Simulation summary

HSE06 predicts that Eu3HgSTe3 (R3m) ((11-20) plane strained biaxially by +3%) has a magnetization M of 2.62 μB per atom.
LDA predicts that GeTiSe3 (R-3) has a magnetization M of 0.00 μB per atom.
PBEsol gives Rh6MnCuGa8 (I4/mmm) a magnetization M of 0.13 μB per atom.
PBEsol gives samarium disulfide (SmS2) (P21/c) a magnetization M of 1.71 μB per atom.
HSE06 gives HfFeMg4 (F-43m) (remark: not the ground state) a magnetization M of 0.11 μB per atom.
rev-vdW-DF2 predicts that OsCl4 (Cmmm) (+1% biaxial strain in the (001) plane) has a magnetization M of 0.00 μB per atom.
WC gives cubic Laves phase TaCo2 a magnetization M of 0.23 μB per atom.
Hartree-Fock predicts that OsHBr2Cl4 (C2/m) has a magnetization M of 0.38 μB per atom.
LDA gives Fe4CoAl2 (R-3m) (external pressure of 2 GPa) a magnetization M of 0.97 μB per atom.
PBEsol predicts that CeOF (P4/nmm) has a magnetization M of 0.27 μB per atom.
r2SCAN+rVV10 predicts that ZnCoS2 (P-4m2) (in the ZnCoSe2 lattice) has a magnetization M of 0.00 μB per atom.
r2SCAN predicts that Ir2PtMn (Pmmm) has a magnetization M of 0.00 μB per atom.
MVS gives Hf2FeCoNi2GaAl (Pmm2) a magnetization M of 0.38 μB per atom.
HSE06 gives CsGdO2 (P63/mmc) ((0001) plane strained biaxially by +3%) a magnetization M of 1.75 μB per atom.
r2SCAN gives Co4Ni (Immm) ((100) plane strained biaxially by -1.6%) a magnetization M of 1.58 μB per atom.
PBEsol gives V4CdO10 (Amm2) a magnetization M of 0.13 μB per atom.
HSE06 predicts that Li2FeGeSe4 (Pmn21) has a magnetization M of 0.50 μB per atom.
LDA gives Fe3Ge (Pm-3m) (+3% biaxial strain in the (001) plane) a magnetization M of 1.58 μB per atom. Experimentally, unstrained Fe3Ge (Pm-3m) has a net moment of 1.65 μB/atom (by magnetisation measurements).
LDA gives CrPt2 (Cm) (remark: doubtful: the run may have ended in a false, metastable or unconverged electronic or spin state) a magnetization M of 0.00 μB per atom.
HSE06 predicts that ErPdAs2 (P4/nmm) (in the UPdAs2 lattice) has a magnetization M of 0.62 μB per atom.
HSE06 gives CdCr2TiO6 (R3) a magnetization M of 0.60 μB per atom.
PBEsol predicts that Mg2DyIn3 (Cmmm) has a magnetization M of 0.78 μB per atom.
LDA gives potassium manganese chloride (KMnCl3) (Pm-3m) (external pressure of 4 GPa) a magnetization M of 0.00 μB per atom.
mTASK gives uranium arsenide (UAs) (P63/mmc) (relaxed from the NiAs structure type) a magnetization M of 1.50 μB per atom.